Computed values

formula & space group & method & V/N [A^3/atom] & measured \\
\hline
RbHf3TiN5 & R3m & DFT (r2SCAN) & 13 & - \\
Cs$_2$SnSe$_3$ & Pnma, #62 & DFT (r2SCAN) & 39 & Cs2SnSe3 (C2/m): volume 41.20 Å³/atom (diffraction) \\
scheelite-type CaMoO$_4$ & - & r2SCAN+rVV10 & 13 & volume 12.99 Å³/atom (298 K, diffraction) \\
ScHfVAl3 & R3m & DFT (r2SCAN) & 18 & - \\
Hf$_2$GeSeS$_4$ & R$\bar{3}$m, #166 & DFT (r2SCAN) & 24 & - \\
Sc$_2$TaC$_2$H$_2$ & R$\bar{3}$m, #166 & DFT (r2SCAN) & 10 & - \\
NaAgNi$_2$V$_2$O$_8$ & P2$_1$/m, #11 & r2SCAN+rVV10 & 12 & - \\
Ni$_5$Pd$_3$ & P4/mmm, #123 & DFT (r2SCAN) & 12 & - \\